{"formula": "wurtzite HgTe", "xc": "r²SCAN+rVV10", "atomic volume [A^3/atom]": 35, "measured": "HgTe (F-43m): volume = 34.01 Å³/atom (diffraction)"}
{"formula": "orthorhombic TiTaMoAl", "sg": "No. 35", "xc": "GAM", "atomic volume [A^3/atom]": 16}
{"formula": "rhombohedral BaNiF6", "sg": "No. 166", "xc": "LDA", "atomic volume [A^3/atom]": 12}
{"formula": "trigonal Sr2SCl2", "sg": "No. 164", "xc": "LDA", "atomic volume [A^3/atom]": 26}
{"formula": "GaAsS3Se", "sg": "P1", "xc": "LDA", "atomic volume [A^3/atom]": 23}
{"formula": "CsCl-type CoGa", "case": "pressurized to 6 GPa", "xc": "PET-OMAD-S (machine-learned potential)", "atomic volume [A^3/atom]": 11, "measured": "CoGa (Pm-3m) at ambient pressure: volume = 11.92 Å³/atom (diffraction)"}
{"formula": "cubic FeGa", "sg": "No. 221", "xc": "HSE06", "remark": "doubtful: the run may have ended in a false, metastable or unconverged electronic or spin state", "atomic volume [A^3/atom]": 14, "measured": "FeGa (R-3m): volume = 13.33 Å³/atom (diffraction)"}
{"formula": "SnZr3STe7", "sg": "P3m1", "case": "-1.2% biaxial strain in the (0001) plane", "xc": "r²SCAN+rVV10", "atomic volume [A^3/atom]": 30}
{"formula": "tetragonal RbHCl2", "sg": "No. 140", "xc": "r²SCAN+D4", "atomic volume [A^3/atom]": 26}
{"formula": "cubic WAl3", "sg": "No. 221", "xc": "EAM (force field)", "atomic volume [A^3/atom]": 17}
{"formula": "monoclinic ordered PbSe0.2Te0.8", "sg": "No. 12", "case": "(010)-plane biaxial strain: +1%", "xc": "PBEsol", "atomic volume [A^3/atom]": 33}
{"formula": "monoclinic W2SnS3Se3", "sg": "No. 8", "case": "(001)-plane biaxial strain: +1.6%", "xc": "rVV10", "atomic volume [A^3/atom]": 22}
{"formula": "tetragonal Ti2Ir3Ga", "sg": "No. 123", "xc": "PBEsol", "atomic volume [A^3/atom]": 14}
{"formula": "orthorhombic CoGe2", "sg": "No. 58", "xc": "r²SCAN+rVV10", "atomic volume [A^3/atom]": 15}
{"formula": "tetragonal LaZrPb", "sg": "No. 129", "xc": "GAM", "atomic volume [A^3/atom]": 31}
{"formula": "BaIrPdO6", "sg": "P312", "case": "-0.8% biaxial strain in the (0001) plane", "xc": "r²SCAN", "atomic volume [A^3/atom]": 15}
{"formula": "CsRbHfCl2I4", "sg": "Cm", "xc": "LDA", "atomic volume [A^3/atom]": 34}
{"formula": "CsRbZn2Bi2", "sg": "P4mm", "xc": "HISS+SOC", "atomic volume [A^3/atom]": 35}
{"formula": "tetragonal CaYPd2", "sg": "No. 123", "xc": "PBEsol", "atomic volume [A^3/atom]": 21}
{"formula": "rhombohedral CdInPS", "sg": "No. 160", "case": "under uniaxial strain of +1.2% in the [0001] direction", "xc": "PET-OMAD-S (machine-learned potential)", "atomic volume [A^3/atom]": 25}
{"formula": "cubic AgInC4N4", "sg": "No. 215", "case": "pressurized to 3 GPa", "xc": "r²SCAN", "atomic volume [A^3/atom]": 24}
{"formula": "AgAuN4Te2", "sg": "P-1", "case": "+0.75% uniaxial strain along [010]", "xc": "r²SCAN+D3(BJ)", "atomic volume [A^3/atom]": 26}
{"formula": "monoclinic CsRb2InBr4", "sg": "No. 10", "case": "under uniaxial strain of +1.2% in the [010] direction", "xc": "PET-MAD-S 1.6 (machine-learned potential)", "atomic volume [A^3/atom]": 42}
{"formula": "cubic Cs2NaCdF6", "sg": "No. 225", "case": "(001)-plane biaxial strain: +2.4%", "xc": "PET-MAD-S 1.6 (machine-learned potential)", "atomic volume [A^3/atom]": 18}
{"formula": "monoclinic CsKAgSb", "sg": "No. 11", "xc": "r²SCAN+D3(BJ)+SOC", "atomic volume [A^3/atom]": 37}
{"formula": "cubic ScTiW4", "sg": "No. 216", "xc": "BEEF-vdW", "atomic volume [A^3/atom]": 18}
{"formula": "tetragonal PtNi2Co3", "sg": "No. 123", "xc": "HSE06", "remark": "doubtful: it relaxed to a cell whose proportions differ from the given one's by over 8%", "atomic volume [A^3/atom]": 13}
{"formula": "scheelite LuNbO4", "sg": "No. 88", "xc": "HSE06", "atomic volume [A^3/atom]": 12}
{"formula": "NiCuTe", "sg": "F-43m", "case": "at 5 GPa", "xc": "PBEsol", "atomic volume [A^3/atom]": 16}
{"formula": "hexagonal ordered RbCd0.5Zn0.5Sb", "sg": "No. 187", "xc": "LAK", "atomic volume [A^3/atom]": 38}
{"formula": "orthorhombic ordered Mg0.25Zn0.75Te", "sg": "No. 38", "xc": "r²SCAN", "atomic volume [A^3/atom]": 30}
{"formula": "tetragonal AlBAs2", "sg": "No. 115", "xc": "PBEsol", "atomic volume [A^3/atom]": 18}